Computed values

At the PBE+D3 level, trigonal In₃AlPAs₃ (P3m1) (remark: doubtful: the gap is so narrow that the bands may be crossed or inverted) shows a calculated band gap E_g of 0.10 eV.

According to LDA+SOC, RuIr3Ni2Si3 (P3m1) (-3% uniaxial strain along [0001]) has a calculated band gap E_g of 0.00 eV.

At the PBE+D3(BJ) level, clinoenstatite (magnesium metasilicate) (P2₁/c) shows a calculated band gap E_g of 4.77 eV. Experimentally, MgSiO3 (enstatite, Pbca) has a band gap of 8.8 eV (300 K, normal-incidence specular reflectance).

At the PET-OMat-S (machine-learned potential) level, orthorhombic ordered Zr₀.₅Ti₀.₅Si (Pmc2₁) shows an E_f of -0.82 eV per atom.

At the HSE06@PBE level, Hf3SnO8 (Pmm2) shows a calculated min. direct gap of 4.274 eV.

According to GFN1-xTB (tight binding), anatase (titanium dioxide) (+1% biaxial strain in the (001) plane) has a calculated band gap E_g of 1.72 eV. Experimentally, unstrained TiO2 (anatase, I41/amd) has a band gap of 3.2 eV (bulk value).

According to PBEsol, trigonal niobium vanadium carbide NbVC (P3m1) has a calculated band gap E_g of 0.00 eV.

According to PBEsol, orthorhombic sodium copper oxide Na₃CuO₂ (Ibam) (-2.4% biaxial strain in the (001) plane) has an atomic volume of 13.2 Å³/atom.

According to r²SCAN, monoclinic cesium dihydrogen phosphate (P2₁/m) (-4.5% uniaxial strain along [001]) has an a-axis lattice constant of 4.935 Å, a cell parameter along the b axis of 6.408 Å, a unit cell dimension c of 7.527 Å, a calculated density of 3.349 g/cm3, an average nearest-neighbor distance of 1.457 Å and a shortest P–neighbor distance in the first coordination shell of 1.502 Å. In experiments on CsH2PO4 (P21/m), a = 7.899, b = 6.325, c = 4.89 Å (200 K, experimental value quoted from Frazer et al., on the paper's own axes). In experiments on unstrained CsH2PO4 (P21/m), the density is 3.304 g/cm³ (298 K).

According to SevenNet-l3i5+D3(BJ) (machine-learned potential), tetragonal potassium lanthanum tin oxide KLaSn₂O₆ (P4/mmm) (+3% uniaxial strain along [001], other dimensions held) has an E(ε) − E(0) of 10.24 meV atom⁻¹ and an axial stress under uniaxial loading (tensile positive) of 7.628 GPa.

According to HSE06@PBE, Ta2O5 (Cmmm) (+0.8% biaxial strain in the (001) plane) has a calculated band gap E_g of 3.98 eV. In experiments on unstrained Ta2O5 (Amm2), the band gap is 4.0 eV (powder, diffuse reflectance).

According to GFN1-xTB (tight binding), NiSi2 (Fm-3m) has an atomic volume of 15.0 Å³/atom. In experiments on it, the volume is 13.17 Å³/atom (diffraction).

According to PBEsol, LaYAl2O6 (R32) has an E_f of -3.44 eV per atom.

According to r²SCAN, cubic magnesium plumbide (Fm-3m) (at 2 GPa) has a melting point of 822.4 K. Experiment gives Mg2Pb (cubic, Fm-3m) at ambient pressure a melting point of 550 °C, or 823 K.

At the SevenNet-l3i5 (machine-learned potential) level, matlockite-type BaFCl (P4/nmm) shows an atomic volume of 24.3 Å³/atom. Measurements on it find a volume of 23.25 Å³/atom (diffraction).

According to PBE+D3, beta-indium monoselenide (P6₃/mmc) (-4.5% biaxial strain in the (0001) plane) has an electron effective mass m* of 0.11 m₀. In experiments on unstrained InSe (phase not stated), the electron mass is 0.143 m_e.